First-principles data

WC gives Sn2HfZrO6 in P4/mmm a theoretical electronic band gap of 1.69 eV.

PBEsol gives TiZr2MoB8 in Pmmm, orthorhombic a density of 6.178 g cm⁻³, an average nearest-neighbour interatomic distance of 2.002 Å, a unit-cell parameter a of 3.099 Å, a b of 5.368 Å, a c of 6.669 Å and a mean bond length between the Ti site and its 12 nearest neighbours of 2.377 Å.

SevenNet-0+D3(BJ) (machine-learned potential) gives AsI3 in R-3, rhombohedral (under 4 GPa pressure) (remark: without LO-TO splitting) a highest-frequency Γ mode without LO–TO splitting of 188 1/cm. In the lab, AsI3 (R-3) at ambient pressure shows a highest zone-centre phonon of 216 cm⁻¹ (solid-state vibrational spectra).

PBE gives CdHgAsBr in R3m a formation enthalpy of -0.26 eV/atom.

PBEsol predicts that Cd4HgS5 in Imm2 (+2% biaxial strain in the (001) plane) has an effective mass of electrons of 0.08 m_e.

PET-OMAD-S (machine-learned potential) predicts that TaWMoP3 in Cm has an average volume per atom of 14.6 Å^3/atom.

r2SCAN predicts that β-MoB2 in R-3m has an electronic DOS in a window of about ±0.2 eV centered on the Fermi energy of 0.291 states/eV per atom.

LDA gives Rb2Te in P63/mmc an effective mass of electrons of 0.21 m_e.

revPBE gives InAlNSb in Pmm2, orthorhombic (cell parameters taken from GaAlNSb) an electronic DOS in a window of about ±0.2 eV centered on the Fermi energy of 0.276 states/eV per atom.

PBE predicts that PtNi5 in Pmmm, orthorhombic has a unit-cell parameter a of 2.600 Å, a b of 3.536 Å, a c of 7.702 Å, a density of 11.46 g cm⁻³, an average nearest-neighbour interatomic distance of 2.474 Å and a smallest first-neighbour distance of platinum of 2.600 Å.

WC predicts that Nb2CGa MAX phase in P63/mmc (remark: doubtful: it includes the strain energy of another functional's geometry) has a formation enthalpy of -0.62 eV/atom.

GFN1-xTB (tight binding) gives SnGe4 in R3m (+2.4% biaxial strain in the (010) plane) an average volume per atom of 26.5 Å^3/atom.

PBEsol gives γ-ZrH in P42/mmc (at 12 GPa) (remark: without LO-TO splitting) a highest-frequency Γ mode without LO–TO splitting of 1501 1/cm.

PBEsol predicts that Hf4AuAgAl6 in C2/m, monoclinic (+2% biaxial strain in (001), no Poisson relaxation) has an average in-plane stress (tensile positive) of 5.991 GPa.

PBEsol gives a sheet of SnPtSe4 (+2.25% biaxial strain in its plane) a strain energy of 10.29 meV atom⁻¹ and an avg. in-plane σ2D (tension > 0) of 1.803 N/m.

LDA gives In3Se2S in Cm, monoclinic ((100) biaxial strain, ε = -1%) a theoretical Eg (direct) of 0.364 eV.

SevenNet-0+D3(BJ) (machine-learned potential) gives NaCuO in I4/mmm, tetragonal an average volume per atom of 14.7 Å^3/atom. Measurements on it find a volume of 15.27 Å³/atom (diffraction).

PBE predicts that HoNi4In2Ge4 in I-42m, tetragonal has a formation enthalpy of -0.34 eV/atom.

r²SCAN+rVV10 gives Li2TaNbO6 in R-3 a hole eff. mass (directional harmonic avg.) of 1.676 m_e.

r²SCAN+D4 predicts that GaBNAs in P-6m2, hexagonal has an average volume per atom of 16.2 Å^3/atom.

PBEsol predicts that cubic perovskite SrRuO3 has an average volume per atom of 12.0 Å^3/atom. In the lab, SrRuO3 (Pnma) shows a volume of 12.08 Å³/atom (diffraction).

r²SCAN+rVV10 predicts that Ba2LaAg3O7 in Pmmm has an electronic DOS in a window of about ±0.4 eV centered on the Fermi energy of 0.187 states/eV per atom.

PBE predicts that B2NP in Cm, monoclinic has a formation enthalpy of -0.28 eV/atom.

PBE gives GeSi3C3Sn in Pmm2, orthorhombic (+3% [100] uniaxial strain) a unit-cell parameter a of 3.232 Å, a b of 7.357 Å, a c of 4.724 Å, a density of 4.607 g cm⁻³, an average nearest-neighbour interatomic distance of 2.035 Å and a smallest first-neighbour distance of silicon of 1.904 Å.

rev-vdW-DF2 gives h-BN (-2.4% [11-20] uniaxial strain) a unit-cell parameter a of 2.506 Å, a c of 6.536 Å, a density of 2.355 g cm⁻³, an average nearest-neighbour interatomic distance of 1.430 Å, a smallest first-neighbour distance of boron of 1.430 Å and a longest B–X distance (X = first-shell neighbor) of 1.448 Å. As measured, unstrained BN (graphite-like, P63/mmc) has a density of 2.25 g/cm³ (crystal specific gravity). As measured, unstrained BN (hexagonal, graphite-like, P63/mmc) has a = 2.504, c = 6.674 Å.

PBEsol predicts that MgSn2O3 in Cmc21, orthorhombic has an average volume per atom of 16.9 Å^3/atom.

LDA predicts that CaRu2Ge2 in I4/mmm has a formation enthalpy of -0.52 eV/atom.

PBE+D3(BJ) predicts that ordered WS0.5Se1.5 in P-3m1, trigonal has a theoretical electronic band gap of 0.63 eV.

HSE06 gives TlSe-type TlInTe2 (cell parameters taken from TlInSe2) a theoretical electronic band gap of 0.39 eV. In the lab, unstrained TlInTe2 (I4/mcm) shows a band gap of 0.86 eV (indirect).

PBE+D3(BJ) gives ordered WSe1.75S0.25 in Cm, monoclinic ((001) biaxial strain, ε = -1%) a longest S–X distance (X = first-shell neighbor) of 2.412 Å and a lattice strain Δd/d0 of the (001) planes of 0.315 %.

r²SCAN+rVV10 predicts that an ultrathin sheet of SnPt2S2Te3Se (ε = +2.4% along the shortest lattice translation, zero transverse strain) (remark: doubtful) has a hole eff. mass (directional harmonic avg.) of 0.864 m_e.

r2SCAN gives Mn2Nb2VO8 in C2/c, monoclinic a maximum atom-resolved spin moment of 4.470 Bohr magnetons.